Calculated properties

We ran r2SCAN+D3(BJ) on C5H5NO (P41212) (at 2 GPa) and found that its hole mass (harmonic mean over directions) is 2.843 m_e. We ran PBEsol on CaTlInPbBr6 (R3) and found that its hole mass (harmonic mean over directions) is 7.140 m_e. When C7BrF4N (Pna21) is calculated with revM11, the calculated smallest direct gap is 9.475 eV. We ran LDA on Sn3Si (Imm2) (at 1 GPa) and found that its volume is 29.7 Å³ per atom. When SnSi5N8 (F-43m) is calculated with SevenNet-0+D3(BJ) (machine-learned potential), the Vickers hardness (empirical estimate) is 21.94 GPa, the longitudinal speed of sound in a polycrystal is 10.26 km/s, the transverse speed of sound in a polycrystal is 5.525 km/s and the elastic Debye temperature is 874.8 K. When Nb3PbC (Cmcm) is calculated with PET-OMat-S (machine-learned potential), the lowest optical phonon at the zone centre (negative if imaginary) is 69.45 cm⁻¹. When C2N2Se (Cmce) is calculated with r2SCAN+D3(BJ), the volume is 20.4 Å³ per atom. Experimentally, C2N2Se (Pbca) has a volume of 20.38 Å³/atom (diffraction). When C2N2Te2 (P2_12_12_1) is calculated with r2SCAN+D3(BJ) (remark: doubtful), the hole mass (harmonic mean over directions) is 2.872 m_e.